Cd2PbS2Te (I-4m2); r2SCAN meta-GGA (remark: doubtful); hole effective mass m_h* harmonically averaged over directions 1.133 m0
GaAlNP (P3m1); MACE-MPA-0+D3(BJ) (machine-learned potential); formation energy from the elements -0.49 eV per atom
CdSc3Ag2 (P4/mmm); DFT (PBEsol); formation energy from the elements -0.31 eV per atom
Ga8P7As (R3m); DFT (PBEsol); calculated energy gap 1.23 eV
NbRhBi (F-43m); r2SCAN meta-GGA; V/N 20.9 Å^3/atom
La2CuAuZn4SnGe (Amm2); BEEF-vdW; formation energy from the elements -0.47 eV per atom
Zr2CrZn3 (R-3m); DFT (PBEsol); V/N 15.9 Å^3/atom
AlSb (Pa-3); HSE03; calculated energy gap 0.36 eV; vs lab value: AlSb (F-43m): band gap 1.6 eV
Sn2OFBr (Cmme); SevenNet-l3i5+D3(BJ) (machine-learned potential); formation energy from the elements -1.58 eV per atom
PdNi2Ga (P4/mmm), +0.8% equibiaxial strain in (110); r2SCAN meta-GGA; lowest Γ-point phonon frequency excluding acoustic modes (imaginary reported as negative) 120.0 1/cm
Cd4ZnSTe4 (R3m); N12; formation energy from the elements -0.39 eV per atom
TiSi3C4 (P3m1); PET-OMat-S (machine-learned potential); V/N 11.2 Å^3/atom
Ti3MoC2N2 (P4mm); optB86b-vdW; V/N 9.8 Å^3/atom
RuNi2Cu (P-6m2), +1% biaxial strain in the (11-20) plane; PET-OMat-S (machine-learned potential); V/N 12.1 Å^3/atom
Al4PAs3 (Pmm2); r2SCAN meta-GGA (remark: without LO-TO splitting); top zone-centre optical mode 420 1/cm
YLu2Cd3 (P-3m1); r2SCAN meta-GGA; calculated energy gap 0.00 eV
ZrIrCu (Cmcm), at 5 GPa; r2SCAN meta-GGA; density of states within about 0.2 eV of the Fermi energy 0.547 states/eV per atom
Cd3ZnTe3S (Pmm2); HSE06 hybrid DFT; calculated energy gap 1.25 eV
ZnAsS3 (C2/m), (001)-plane biaxial strain: +1.5%, cell clamped out of plane; r2SCAN+D3(BJ); ΔE vs. the undeformed cell 4.409 meV/atom; average of the two in-plane principal stresses (tension taken as positive) 2.209 GPa
LaLu2Zn (P4mm); r2SCAN meta-GGA; ρ(300 K) 76.4 micro-ohm cm
rock-salt CaO (Fm-3m); revTPSS; formation energy from the elements -3.02 eV per atom; vs lab value: formation enthalpy -635.09 kJ/mol
LiK2BiF6 (R-3); WC; V/N 15.7 Å^3/atom
Ti4ZnInN2 (P-6m2), uniaxial [1-100] strain of -1%; DFT (PBEsol); density of states within about 0.2 eV of the Fermi energy 0.476 states/eV per atom; ΔE vs. the undeformed cell 0.980 meV/atom; uniaxial tensile stress (negative in compression) -2.353 GPa
Cs2SrPb2Se4 (C2/m), -1.5% biaxial strain in the (001) plane; r2SCAN meta-GGA; cell length a 18.80 Å; b-axis length 4.292 Å; length of lattice vector c 9.153 Å; density 5.492 g cm⁻³; average nearest-neighbor distance 2.986 Å; minimum first-shell coordination distance d_min of Cs 3.581 Å
SnB2TiS6 (R-3), +1% biaxial strain in the (0001) plane; r2SCAN meta-GGA; ΔE vs. the undeformed cell 1.478 meV/atom; average of the two in-plane principal stresses (tension taken as positive) 1.175 GPa
YRhP (P-62m); HSE06 hybrid DFT; calculated energy gap 0.00 eV
NbIrSi2 (Pmc21); DFT (PBEsol); ρ(300 K) 82.7 micro-ohm cm
HfSn3S3Se5 (P3m1), +1.5% uniaxial strain along [11-20], other dimensions held; DFT-LDA; ΔE vs. the undeformed cell 1.861 meV/atom; uniaxial tensile stress (negative in compression) 1.749 GPa
In3Ga3As2Bi4 (Pmm2), on the lattice of In3Ga3As2Sb4; r2SCAN meta-GGA; density of states within about 0.4 eV of the Fermi energy 0.077 states/eV per atom
Ga2AlNP2 (Imm2), at 8 GPa; PET-OMat-S (machine-learned potential); directionally averaged lattice thermal conductivity κ_L at 300 K 39.35 W/(m·K); κ_l,avg (300 K, no isotope scattering) 40.44 W/(m·K)
LiAgAl2 (P4/mmm); v2-sregTM; calculated energy gap 0.00 eV
CaRh2TlSi (I4mm), at 5 GPa; r2SCAN meta-GGA (remark: without LO-TO splitting); top zone-centre optical mode 397 1/cm